DFT results

With rev-vdW-DF2, we obtain for cuprostibite (Cu2Sb) a cell volume per atom of 16.4 Å^3/atom. Measurements on it find a volume of 16.28 Å³/atom (diffraction).

Calculations on fluorite-type SrCl2 [No. 225] with HSEsol yield a cell volume per atom of 27.5 Å^3/atom. As measured, it has a volume of 28.30 Å³/atom (diffraction).

Calculations on Ba3MgTa2O9 [No. 164] with revPBE+D3 yield a cell volume per atom of 13.8 Å^3/atom. Experimentally, Ba3MgTa2O9 (P-3m1) has a volume of 13.65 Å³/atom (diffraction).

With PBE0, we obtain for cubic elpasolite Cs2KMnF6 a cell volume per atom of 18.9 Å^3/atom.

With optB88-vdW, we obtain for chalcopyrite ZnSnAs2 a cell volume per atom of 26.1 Å^3/atom. In the lab, it shows a volume of 25.04 Å³/atom (diffraction).

Calculations on ZrSeS [P3m1] with r2SCAN+D3 yield a cell volume per atom of 24.1 Å^3/atom.

With AFQMC, we obtain for paraelectric CsH2PO4 (on the r2SCAN structure) (remark: in a supercell of 16 atoms, carried to the infinite crystal by the RPA) a cell volume per atom of 14.1 Å^3/atom. Measurements on CsH2PO4 (P21/m) find a volume of 14.67 Å³/atom (diffraction).

Calculations on celestine (SrSO4) [Pnma] with SCAN yield a cell volume per atom of 12.6 Å^3/atom. Measurements on it find a volume of 12.83 Å³/atom (diffraction).

With r2SCAN0, we obtain for ZnCr2O4 [No. 227] a cell volume per atom of 10.2 Å^3/atom. Experiment gives ZnCr2O4 (Fd-3m) a volume of 10.32 Å³/atom (298 K, diffraction).

With SCAN, we obtain for Ag2MoI4O14 [C2/c] a cell volume per atom of 14.5 Å^3/atom. In experiments on it, the volume is 14.80 Å³/atom (293 K, diffraction).

With PBE+U, we obtain for skutterudite CoAs3 [Im-3] a cell volume per atom of 17.6 Å^3/atom. Measurements on it find a volume of 17.20 Å³/atom (diffraction).

Calculations on Mg3Sb2 [P-3m1] with DFT (PBE) yield a cell volume per atom of 26.6 Å^3/atom. Experiment gives it a volume of 26.18 Å³/atom (diffraction).

Calculations on CrB-type ScSi [Cmcm] with vdW-DF-cx yield a cell volume per atom of 17.8 Å^3/atom.

Calculations on monoclinic CdSiO3 with DFT (PBEsol) yield a cell volume per atom of 12.7 Å^3/atom. Measurements on it find a volume of 12.62 Å³/atom (293 K, diffraction).

Calculations on orthorhombic ZnSb [No. 61] with BLYP yield a cell volume per atom of 27.5 Å^3/atom. When it is measured, the volume is 24.41 Å³/atom (diffraction).

With PET-OMATPES (a learned potential that was trained on r2SCAN), at its own relaxed structure and not DFT's, we obtain for XA-type Fe2CoSi a cell volume per atom of 10.7 Å^3/atom.

Calculations on β-SrCN2 with DFT (PBE) yield a cell volume per atom of 17.5 Å^3/atom. Experimentally, SrCN2 (R-3m) has a volume of 17.12 Å³/atom (293 K, diffraction).

Calculations on Ba2GdInTe5 [Cmc21] with B3LYP yield a cell volume per atom of 39.8 Å^3/atom. Experimentally, it has a volume of 35.32 Å³/atom (153 K, diffraction).

Calculations on Li2SiO3 [Cmc21] with revPBE+D3 yield a cell volume per atom of 9.6 Å^3/atom. As measured, it has a volume of 9.83 Å³/atom (298 K, diffraction).

Calculations on Th3P4-type La3S4 with HSEsol yield a cell volume per atom of 22.9 Å^3/atom. In the lab, it shows a volume of 23.76 Å³/atom (diffraction).

Calculations on LiF [Fm-3m] with rVV10 yield a cell volume per atom of 8.2 Å^3/atom. In experiments on it, the volume is 8.17 Å³/atom (diffraction).

With rev-vdW-DF2, we obtain for HgIn2S4 [No. 227] a cell volume per atom of 23.6 Å^3/atom. In experiments on it, the volume is 22.57 Å³/atom (diffraction).

With PBE+D3, we obtain for olivine Tm2ZnS4 a cell volume per atom of 22.7 Å^3/atom. When Tm2ZnS4 (Pnma) is measured, the volume is 23.21 Å³/atom (diffraction).

With BLYP, we obtain for B3 BeSe a cell volume per atom of 18.0 Å^3/atom.